Relaxed structures from a DFT study of C on Mg's site in MgO (Fm-3m)

They can include metastable forms and reference structures, such as a clean host or a free molecule. Learned potentials proposed many of the starting structures, and made any amorphous part.

A periodic cell (CMg38O39, charge -1, atomic moments summing to 0.7 μB), relaxed in r2SCAN with forces of up to 0.48 eV/Å left:
78
Lattice="-6.306 4.204 6.306 -6.306 -6.306 4.204 6.306 4.204 6.306" pbc="T T T"
C -0.351 -0.339 1.666
O -2.183 -2.178 2.079
O 0.451 0.431 2.199
Mg -2.11 -2.102 4.143
O -2.08 0.008 4.123
Mg -4.252 -4.262 4.202
O -4.198 -2.076 4.173
Mg -4.226 0.013 4.2
O -4.205 2.099 4.177
Mg -2.11 2.103 4.171
O 0 2.118 4.173
Mg 2.126 2.112 4.17
Mg 0.022 0.024 4.277
Mg -6.313 -3.995 6.233
O -2.08 -2.075 6.25
O -4.12 -4.135 6.279
Mg -4.153 -2.083 6.269
O -6.31 -2.048 6.284
Mg -6.307 -0.046 6.258
O -4.174 -0.007 6.282
Mg -2.095 0 6.289
O 0.003 0.006 6.28
O -6.3 1.919 6.264
O -2.083 2.078 6.278
Mg 0 2.091 6.295
O 2.076 2.083 6.279
Mg -4.258 2.157 6.291
O -4.047 4.198 6.311
Mg -6.312 1.857 8.319
Mg -3.971 4.198 8.343
Mg 3.949 4.196 8.319
O -8.407 -2.118 8.361
Mg -6.308 -2.111 8.381
O -4.216 -2.105 8.356
Mg -2.041 -2.11 8.441
O -6.304 -0.081 8.4
Mg -8.454 -0.042 8.386
Mg -4.167 -0.031 8.384
O -2.092 -0.013 8.391
O -4.192 2.095 8.382
Mg -2.072 2.064 8.386
O -0.003 2.094 8.368
Mg 2.061 2.054 8.386
O -2.024 4.201 8.401
Mg -0.005 4.212 8.396
O 2.013 4.21 8.395
Mg -0.001 -0.082 8.465
Mg -4.267 -2.111 10.449
O -6.303 2.137 10.424
Mg -8.367 -2.112 10.46
O -6.312 -2.113 10.479
O -2.298 -2.102 10.464
Mg -2.046 -0.068 10.496
O -8.38 0.004 10.478
Mg -6.308 -0.008 10.492
O -4.229 0.013 10.48
O 0.001 0.14 10.514
Mg -4.195 2.104 10.464
O -2.113 2.112 10.48
Mg -0.001 2.132 10.454
O -4.179 4.21 10.484
Mg -2.08 4.218 10.516
O 0 4.196 10.476
O -2.091 6.308 10.488
Mg -0.002 6.361 10.545
Mg -8.371 0.044 12.582
O -6.306 0.005 12.567
Mg -4.237 0.036 12.583
O -2.115 0.001 12.586
Mg -6.303 2.108 12.577
O -4.211 2.108 12.564
Mg -2.145 2.112 12.578
Mg -4.197 4.203 12.602
O -2.121 4.186 12.597
Mg -2.047 6.364 12.604
O -6.309 2.09 14.572
O -4.227 4.173 14.705
Mg -4.275 2.091 14.768

A periodic cell (CMg38O39, charge -1, net moment 3 μB), relaxed in HSE06 with forces of up to 0.39 eV/Å left:
78
Lattice="-6.306 4.204 6.306 -6.306 -6.306 4.204 6.306 4.204 6.306" pbc="T T T"
C -0.556 -0.027 1
O -2.124 -2.11 2.103
Mg -2.308 -0.001 2.153
O 0.214 0.031 2.17
Mg -4.249 -4.264 4.192
O -4.186 -2.075 4.181
Mg -2.107 -2.113 4.183
Mg -4.229 0.012 4.229
O -2.092 0.006 4.169
Mg 0.021 0.01 4.237
O -4.204 2.1 4.187
Mg -2.104 2.115 4.196
O 0.004 2.099 4.172
Mg 2.118 2.101 4.186
Mg -6.29 -4.153 6.235
O -4.175 -4.196 6.286
O -6.299 -2.091 6.299
Mg -4.178 -2.108 6.279
O -2.097 -2.1 6.267
Mg -6.298 -0.047 6.296
O -4.174 -0.024 6.297
Mg -2.096 0 6.293
O 0.008 0.006 6.277
O -6.282 1.91 6.285
O -2.078 2.081 6.287
Mg 0.003 2.084 6.299
O 2.098 2.094 6.292
Mg -4.248 2.156 6.295
Mg -6.293 2.043 8.336
Mg -4.085 4.205 8.333
O -8.388 -2.108 8.375
Mg -6.301 -2.114 8.378
O -4.201 -2.111 8.381
Mg -2.029 -2.11 8.377
Mg -8.418 -0.019 8.398
O -6.301 -0.03 8.41
Mg -4.18 -0.014 8.392
O -2.087 -0.011 8.394
O -4.182 2.093 8.389
Mg -2.076 2.083 8.391
O 0.003 2.111 8.371
Mg 2.075 2.069 8.395
O -2.06 4.205 8.407
Mg -0.008 4.213 8.403
O 2.045 4.209 8.4
Mg 0.007 -0.069 8.455
O -2.262 -2.109 10.423
O -10.346 -2.106 10.501
Mg -8.37 -2.106 10.477
O -6.308 -2.111 10.482
Mg -4.275 -2.108 10.476
O -8.383 0.011 10.489
Mg -6.302 0.009 10.485
O -4.206 0 10.489
Mg -2.024 -0.034 10.505
O 0.022 0.182 10.49
O -6.299 2.119 10.463
Mg -4.186 2.105 10.478
O -2.109 2.115 10.493
Mg 0.006 2.141 10.477
O -4.186 4.21 10.486
Mg -2.086 4.213 10.511
O 0.004 4.194 10.488
O -2.091 6.304 10.494
Mg 0.004 6.363 10.558
Mg -8.38 0.011 12.587
O -6.3 -0.006 12.572
Mg -4.228 0.033 12.592
O -2.119 0 12.612
Mg -6.292 2.103 12.572
O -4.193 2.105 12.575
Mg -2.117 2.103 12.596
Mg -4.194 4.199 12.605
O -2.114 4.192 12.607
Mg -2.028 6.33 12.612
O -6.3 2.096 14.559
O -4.205 4.194 14.702
Mg -4.263 2.099 14.767

A periodic cell (CMg38O39, charge -1, net moment 1 μB), relaxed in HSE06 with forces of up to 0.17 eV/Å left:
78
Lattice="-6.306 4.204 6.306 -6.306 -6.306 4.204 6.306 4.204 6.306" pbc="T T T"
C -0.208 -0.027 1.055
Mg -2.275 -0.006 1.973
O -2.104 -2.093 2.079
O 0.291 0.011 2.228
O -2.081 0.004 4.131
O 0.005 2.084 4.15
Mg -4.248 -4.272 4.195
O -4.19 -2.083 4.179
Mg -2.11 -2.094 4.164
Mg -4.216 0.013 4.2
O -4.201 2.101 4.189
Mg -2.103 2.092 4.176
Mg 2.117 2.104 4.189
Mg 0.012 0.003 4.282
O -4.186 -4.201 6.285
Mg -6.291 -4.061 6.259
O -6.311 -2.067 6.288
Mg -4.176 -2.091 6.275
O -2.103 -2.093 6.262
Mg -6.305 -0.028 6.287
O -4.177 -0.006 6.287
Mg -2.099 -0.004 6.299
O 0.003 -0.002 6.287
O -6.299 1.948 6.33
O -2.075 2.073 6.281
Mg -0.006 2.078 6.307
O 2.058 2.072 6.29
Mg -4.243 2.159 6.299
O -3.997 4.198 6.3
O -4.254 -2.113 8.337
Mg -4.014 4.206 8.349
O -8.391 -2.12 8.362
Mg -6.315 -2.106 8.373
Mg -2.06 -2.106 8.437
Mg -8.429 -0.021 8.386
O -6.31 -0.042 8.41
Mg -4.182 -0.027 8.391
O -2.096 -0.008 8.395
Mg -6.296 1.95 8.372
O -4.188 2.096 8.39
Mg -2.075 2.072 8.396
O -0.003 2.101 8.386
Mg 2.071 2.077 8.391
O -2.039 4.207 8.413
Mg -0.004 4.216 8.414
O 2.04 4.207 8.407
Mg -0.001 -0.081 8.469
O -2.417 -2.099 10.411
Mg -8.351 -2.111 10.466
O -6.322 -2.115 10.48
Mg -4.31 -2.106 10.452
Mg -2.061 -0.085 10.49
O -8.384 0.02 10.482
Mg -6.314 0.006 10.499
O -4.247 0.027 10.489
O 0.002 0.152 10.526
O -6.302 2.129 10.457
Mg -4.185 2.102 10.482
O -2.111 2.111 10.491
Mg -0.003 2.135 10.477
O -4.182 4.208 10.496
Mg -2.083 4.218 10.524
O 0.001 4.207 10.501
O -2.094 6.308 10.493
Mg 0.002 6.372 10.566
Mg -8.381 0.029 12.59
O -6.309 0.001 12.577
Mg -4.233 0.021 12.588
O -2.094 -0.025 12.586
Mg -6.304 2.101 12.591
O -4.2 2.1 12.578
Mg -2.13 2.106 12.585
Mg -4.192 4.2 12.61
O -2.114 4.197 12.607
Mg -2.058 6.395 12.598
O -6.308 2.095 14.575
O -4.208 4.19 14.712
Mg -4.262 2.091 14.768

A periodic cell (CMg38O39, charge -1, net moment 3 μB), relaxed in DD-RSH-CAM with forces of up to 0.19 eV/Å left:
78
Lattice="-6.306 4.204 6.306 -6.306 -6.306 4.204 6.306 4.204 6.306" pbc="T T T"
C -0.582 -0.021 1.032
O -2.13 -2.114 2.105
Mg -2.331 0.001 2.164
O 0.213 0.032 2.154
Mg -4.252 -4.266 4.191
O -4.185 -2.073 4.186
Mg -2.111 -2.119 4.181
Mg -4.239 0.01 4.234
O -2.093 0.005 4.162
Mg 0.025 0.011 4.232
O -4.204 2.099 4.195
Mg -2.102 2.119 4.191
O 0.01 2.097 4.165
Mg 2.126 2.1 4.186
Mg -6.286 -4.14 6.232
O -4.174 -4.192 6.284
O -6.297 -2.088 6.305
Mg -4.175 -2.105 6.282
O -2.094 -2.1 6.268
Mg -6.301 -0.051 6.297
O -4.17 -0.027 6.296
Mg -2.094 0.003 6.292
O 0.009 0.007 6.264
O -6.281 1.893 6.289
O -2.074 2.078 6.281
Mg 0.004 2.084 6.297
O 2.095 2.094 6.293
Mg -4.248 2.157 6.297
Mg -6.29 2.034 8.334
Mg -4.086 4.208 8.328
O -8.386 -2.109 8.376
Mg -6.299 -2.11 8.38
O -4.196 -2.113 8.387
Mg -2.021 -2.109 8.378
Mg -8.418 -0.021 8.398
O -6.296 -0.028 8.409
Mg -4.174 -0.017 8.392
O -2.082 -0.014 8.397
O -4.184 2.091 8.385
Mg -2.077 2.082 8.389
O 0.001 2.112 8.367
Mg 2.07 2.062 8.398
O -2.063 4.207 8.407
Mg -0.01 4.214 8.403
O 2.04 4.209 8.4
Mg 0.009 -0.071 8.458
O -2.256 -2.11 10.434
O -10.333 -2.107 10.501
Mg -8.368 -2.106 10.476
O -6.308 -2.111 10.48
Mg -4.276 -2.108 10.48
O -8.38 0.013 10.489
Mg -6.3 0.007 10.48
O -4.207 -0.002 10.488
Mg -2.02 -0.033 10.511
O 0.023 0.196 10.49
O -6.3 2.122 10.461
Mg -4.184 2.105 10.473
O -2.111 2.116 10.492
Mg 0.005 2.143 10.476
O -4.191 4.212 10.482
Mg -2.09 4.212 10.51
O 0.002 4.189 10.488
O -2.084 6.308 10.498
Mg 0.008 6.364 10.563
Mg -8.378 0.011 12.586
O -6.302 -0.004 12.564
Mg -4.232 0.038 12.593
O -2.126 0.004 12.612
Mg -6.288 2.105 12.572
O -4.197 2.105 12.568
Mg -2.123 2.103 12.598
Mg -4.193 4.197 12.603
O -2.118 4.189 12.606
Mg -2.025 6.327 12.617
O -6.299 2.096 14.546
O -4.207 4.189 14.703
Mg -4.267 2.097 14.77

A periodic cell (CMg38O39, charge -1, net moment 1 μB), relaxed in DD-RSH-CAM with forces of up to 0.15 eV/Å left:
78
Lattice="-6.306 4.204 6.306 -6.306 -6.306 4.204 6.306 4.204 6.306" pbc="T T T"
C -0.242 -0.014 1.147
O -2.109 -2.097 2.074
O 0.342 0.023 2.246
O -2.081 0.006 4.123
O 0.003 2.086 4.145
Mg -4.247 -4.271 4.197
O -4.188 -2.079 4.177
Mg -2.109 -2.092 4.156
Mg -4.221 0.012 4.202
O -4.207 2.102 4.192
Mg -2.105 2.091 4.172
Mg 2.116 2.105 4.187
Mg 0.017 0.004 4.284
O -4.176 -4.194 6.283
Mg -6.287 -4.038 6.261
O -6.314 -2.062 6.289
Mg -4.171 -2.089 6.273
O -2.102 -2.091 6.256
Mg -6.307 -0.031 6.283
O -4.172 -0.012 6.286
Mg -2.097 -0.004 6.297
O 0.002 -0.001 6.279
O -6.301 1.93 6.329
O -2.07 2.07 6.28
Mg -0.007 2.077 6.306
O 2.052 2.069 6.29
Mg -4.245 2.157 6.302
O -3.992 4.198 6.303
O -4.256 -2.112 8.334
Mg -3.991 4.206 8.345
Mg 3.998 4.201 8.281
O -8.39 -2.121 8.361
Mg -6.314 -2.103 8.371
Mg -2.058 -2.107 8.441
Mg -8.434 -0.025 8.385
O -6.311 -0.047 8.41
Mg -4.178 -0.03 8.39
O -2.093 -0.011 8.397
Mg -6.291 1.927 8.366
O -4.183 2.091 8.387
Mg -2.069 2.067 8.396
O -0.003 2.1 8.384
Mg 2.065 2.073 8.391
O -2.034 4.208 8.412
Mg -0.006 4.217 8.414
O 2.03 4.21 8.407
Mg -0.001 -0.085 8.471
Mg -4.311 -2.109 10.446
O -2.425 -2.103 10.411
O -6.301 2.129 10.448
Mg -8.35 -2.112 10.46
O -6.322 -2.115 10.477
Mg -2.061 -0.089 10.494
O -8.381 0.021 10.478
Mg -6.314 0.004 10.497
O -4.251 0.026 10.486
O 0.004 0.16 10.531
Mg -4.183 2.101 10.478
O -2.112 2.114 10.489
Mg -0.004 2.133 10.474
O -4.171 4.21 10.499
Mg -2.08 4.218 10.526
O 0.001 4.201 10.498
O -2.093 6.31 10.493
Mg -0.001 6.372 10.571
Mg -8.373 0.036 12.586
O -6.308 0.004 12.571
Mg -4.24 0.027 12.586
O -2.103 -0.017 12.585
Mg -6.306 2.104 12.589
O -4.204 2.1 12.573
Mg -2.138 2.108 12.584
Mg -4.192 4.2 12.607
O -2.118 4.191 12.608
Mg -2.06 6.394 12.6
O -6.307 2.094 14.564
O -4.212 4.186 14.714
Mg -4.263 2.09 14.77
